Ba3Ge4 (P42/mnm): calculated and measured properties

Volume. Measurements give 31.93 Å³/atom (diffraction). Calculations give 29.73 Å³/atom with PBEsol.